At the rSCAN level, CuAu-ordered InGaP2 ((001) biaxial strain, ε = +1%) shows a volume of 23.1 Å³ per atom. According to PET-OMAD-S (machine-learned potential), ZrMoC2 (space group P-6m2) has a volume of 11.2 Å³ per atom. At the PBEsol level, TaVSi (space group P3m1) shows a resistivity times mean free path, ρλ (along c) of 16.39 10⁻¹⁶ Ω m². According to PET-OMAD-S (machine-learned potential), anti-CdI2-type silver(I) oxide has a bulk modulus of 123 GPa. According to PBEsol, Pb3CdS4 (space group R-3m) has a bulk modulus of 66 GPa. According to PET-OMAD-S (machine-learned potential), Zr2TaB6 (space group R-3m) has a bulk modulus of 230 GPa. According to AM05, lanthanum hexaboride (LaB6) (space group Pm-3m) has a volume of 10.1 Å³ per atom. Experimentally, LaB6 (Pm-3m) has a volume of 10.26 Å³/atom (diffraction). According to HSE06, KCuTe (space group P4/nmm) has a calculated band gap of 1.81 eV. According to PET-MAD-S 1.6 (machine-learned potential), AuCuAl2 (space group P3m1) has an elastic constant C44 of 46.57 GPa, a Poisson's ratio (Hill average) of 0.352, a longitudinal speed of sound in a polycrystal of 4.186 km/s, a transverse speed of sound in a polycrystal of 2.002 km/s and an elastic Debye temperature of 270.5 K. According to r2SCAN, Y2ZnCu (space group Fm-3m) (remark: doubtful) has a density of states within about 0.4 eV of the Fermi level of 0.716 states/eV per atom. At the PET-OMat-S (machine-learned potential) level, CdAu5 (space group F-43m) shows a lowest optical phonon at the zone centre (negative if imaginary) of -39.41 cm⁻¹. At the LDA level, K3Li5S4 (space group P-43m) (remark: doubtful: the cell and its end members may not have kept one structure) shows an energy of mixing from Li2S and K2S in the Fm-3m structure of 221.6 meV/atom. According to PBEsol, InGaN2 (space group P-4m2) has a lattice constant a of 3.337 Å, a lattice constant c of 4.784 Å, a density of 6.628 g/cm³ and a mean distance to the nearest neighbour of 2.014 Å. At the PW91 level, delta-AuSn ((11-20) biaxial strain, ε = -1.6%) shows a density of states within about 0.2 eV of the Fermi level of 0.345 states/eV per atom, a mean Fermi velocity of 11.11 10⁵ m/s, an energy relative to the unstrained cell of 3.733 meV/atom and a mean in-plane stress, positive in tension of -1.692 GPa. According to PBEsol, MAX-phase Ti2AlN has a resistivity from phonons at 300 K (in the basal plane) of 16.47 μΩ cm, a resistivity from phonons at 300 K (along c) of 22.40 μΩ cm, an electron-phonon coupling constant λ of 0.266 and an electrons' mean free path at 300 K of 8.706 nm. Measurements on Ti2AlN (P63/mmc) find a resistivity of 25 μΩ cm (300 K, residual resistivity ratio 8.6) and a resistivity of 25 μΩ cm (ceramic). At the LDA level, NbTaMo2 (space group Cmmm) shows a density of states within about 0.2 eV of the Fermi level of 0.637 states/eV per atom and a mean Fermi velocity of 6.596 10⁵ m/s. At the PET-OMAD-S (machine-learned potential) level, rock-salt yttrium monosulfide shows a shear modulus (Hill average) of 40.73 GPa, a Young's modulus (Hill average) of 107.1 GPa, an elastic constant C11 of 244.8 GPa, an elastic constant C12 of 21.95 GPa, an elastic constant C44 of 17.50 GPa and a highest zone-centre vibration of the computed cell of 301.4 cm⁻¹. When it is measured, the shear modulus is 48.9 GPa (from the elastic constants, on a single crystal), the Young's modulus is 125.5 GPa (single crystal, isotropic average of ultrasonic single-crystal elastic constants), the C11 is 250 GPa, the C12 is 20 GPa and the C44 is 30 GPa. According to PBEsol+D3(BJ), mercury(II) fluoride (HgF2) (space group Fm-3m) has a mean electron mass of 0.28 electron masses. At the rVV10 level, TlYS2 (space group R-3m) (same cell size and shape as KYS2) shows a mean electron mass of 0.70 electron masses. At the r2SCAN level, PdTe2 (space group P-3m1) shows a resistivity at 300 K of 23.7 μΩ cm. Experimentally, it has a resistivity of 60 μΩ cm (CdI2 type, ceramic, 300 K, electrical resistivity). At the BLYP level, face-centered cubic platinum (sheared by +2.4% between the [110] and [001] axes) shows a density of states within about 0.2 eV of the Fermi level of 2.044 states/eV per atom, a mean Fermi velocity of 3.664 10⁵ m/s, a Drude plasma energy (mean over directions) of 7.880 eV, a resistivity times mean free path, ρλ (mean over directions) of 3.938 10⁻¹⁶ Ω m², an energy relative to the unstrained cell of 0.920 meV/atom and a shear stress of 1.055 GPa. In experiments on unstrained Pt (Fm-3m), the plasma energy is 5.1 eV. At the MACE-MPA-0 (machine-learned potential) level, TiAgAl (space group I4mm) shows a lowest optical phonon at the zone centre (negative if imaginary) of 123.9 cm⁻¹. According to PBEsol, hcp thallium metal (remark: without LO-TO splitting) has a top optical phonon of 90 cm⁻¹. At the PBE level, NaCl-type calcium sulphide shows a longitudinal speed of sound in a polycrystal of 6.554 km/s, a transverse speed of sound in a polycrystal of 3.932 km/s and an elastic Debye temperature of 453.6 K.